Simulation summary

tetragonal Ca14NaB5N15 (P4/m) was studied in DFT-r2SCAN, where its E_f equals -1.21 eV/atom.
trigonal AlSc4Y7N12 (P3m1) was studied in r2SCANh, where its E_f equals -1.88 eV/atom.
Within DFT-r2SCAN, orthorhombic NiPbO2 (Imma) is found to have an E_f of -1.09 eV/atom.
Within r2SCAN+rVV10, In2SiO5 (P-1) is found to have an E_f of -2.33 eV/atom.
Within DFT-r2SCAN, GaNb2O5 (P21/m) is found to have an E_f of -2.39 eV/atom.
Within r2SCAN+rVV10, orthorhombic Ac2LiNaO2Te2 (Pccm) is found to have an E_f of -2.48 eV/atom.
Within r2SCAN+rVV10, trigonal Mg4C3N6Cl2 (P-3m1) is found to have an E_f of -1.05 eV/atom.
monoclinic Hf5InLa3Se3S10 (C2/m) was studied in DFT-r2SCAN, where its E_f equals -1.91 eV/atom.
Within DFT-r2SCAN, benitoite-type TlGe3TaO9 is found to have an E_f of -2.05 eV/atom.
Within HSE06+D3, orthorhombic Mo2RbO4F5 (Pnma) is found to have an E_f of -2.35 eV/atom.
monoclinic ScBi31As16S32 (Pm) (no spin) was studied in r2SCAN+rVV10, where its E_f equals -0.33 eV/atom.
Within r2SCAN+rVV10, tetragonal ordered Mg0.5Cd0.5S (P4_12_12) is found to have an E_f of -1.18 eV/atom.
orthorhombic Pd2YSi (Pnma) was studied in DFT-r2SCAN, where its E_f equals -1.00 eV/atom.
Within r2SCAN+rVV10, orthorhombic Al2CdSiP4 (Pmn2_1) is found to have an E_f of -0.50 eV/atom.
tetragonal Nb16Ba5O23F2 (I4/mmm) was studied in DFT-r2SCAN, where its E_f equals -2.68 eV/atom.
orthorhombic V2PbO6 (Pbcn) was studied in DFT-r2SCAN, where its E_f equals -2.28 eV/atom. Measurements on V2PbO6 (Pnma) find a formation enthalpy of -1842 kJ/mol (room-temperature solution calorimetry).
Within r2SCANh, tetragonal Ca4SiTe2 (I-42d) is found to have an E_f of -1.30 eV/atom.
Within r2SCAN+U, rhombohedral WHfLi2O6 (R3) is found to have an E_f of -2.79 eV/atom.
tetragonal Hf2Sc2Ba4O11 (P4/mmm) was studied in DFT-HSE06, where its E_f equals -3.35 eV/atom.
Within DFT-r2SCAN, cubic double perovskite WMgBa2O6 is found to have an E_f of -3.01 eV/atom.
tetragonal SnIrTa (P-4m2) was studied in DFT-r2SCAN, where its E_f equals -0.50 eV/atom.
Within DFT-r2SCAN, Al5Mo7N14 (Cm) is found to have an E_f of -0.94 eV/atom.
Within r2SCANh, cubic Ru2Ag2O7 (Fd-3m) is found to have an E_f of -0.69 eV/atom.
YbPtInGa (Pnma) was studied in DFT-r2SCAN, where its E_f equals -0.85 eV/atom.